Calculated properties

When ZnO (P63mc) is measured, the ionisation energy is 8 eV (approximate). Within PBE0@PBE, zinc-blende ZnO(110) surface (6.5 Å film) is found to have an ionization potential of 7.91 eV.

Within LDA+U, a sheet of MnS2 in P-1 (1 layer) is found to have an ionization potential of 6.17 eV.

Within PBE, orthorhombic BaSiN2(001) surface in Cmce (11.5 Å film) is found to have an ionization potential of 3.14 eV.

orthorhombic Ga2S3(110) surface in Imm2 (13.7 Å film) was studied in PBE, where its ionization potential equals 6.40 eV.

A (010) slab of TiSnO4 (about 10 Å thick ({110} on the underlying tetragonal axes)) was studied in RPBE+U, where its ionization potential equals 6.98 eV.

Measurements on Bi2O2Se (I4/mmm) find an ionisation energy of 5.1 eV (n-type, valence band level). Within PBE, tetragonal Bi2O2Se(101) surface in I4/mmm (7.5 Å film) is found to have an ionization potential of 4.77 eV.

orthorhombic In2PAs(100) surface in Pmn21 (8.6 Å film) was studied in r²SCAN+D3(BJ), where its ionization potential equals 5.31 eV.

Within revPBE, matlockite-type SrFBr(100) surface (4.2 Å film) is found to have an ionization potential of 6.96 eV.

Within r²SCAN+rVV10, an isolated sheet of monoclinic Hf2TiSe6 in C2/m (2 layers) is found to have an ionization potential of 5.69 eV.

Within WC, the (100) surface of GeSiO4 in Cmmm (12.3 Å film) is found to have an ionization potential of 8.01 eV.

rutile-type CrO2(001) surface (7.2 Å film) was studied in r2SCAN, where its ionization potential equals 6.41 eV.

Within PBE+D3(BJ), an isolated sheet of rhombohedral In2SeS in R3m (3 layers) (remark: doubtful) is found to have an ionization potential of 5.93 eV.

orthorhombic YF3(010) surface in Pnma (3.5 Å film) was studied in PBE0@PBE, where its ionization potential equals 11.37 eV.

Experimentally, GeS (orthorhombic (GeS-type, Pnma)) has an ionisation energy of 5.7 eV (photoemission). A sheet of orthorhombic GeS in Pnma (2 layers) was studied in LDA+SOC, where its ionization potential equals 5.12 eV.

trigonal SnGe3(11-20) surface in P3m1 (8.3 Å film, hydrogen-capped) was studied in PBEsol, where its ionization potential equals 4.62 eV.

Si(001) surface (9.6 Å film, hydrogen-capped) was studied in r2SCAN, where its ionization potential equals 5.27 eV.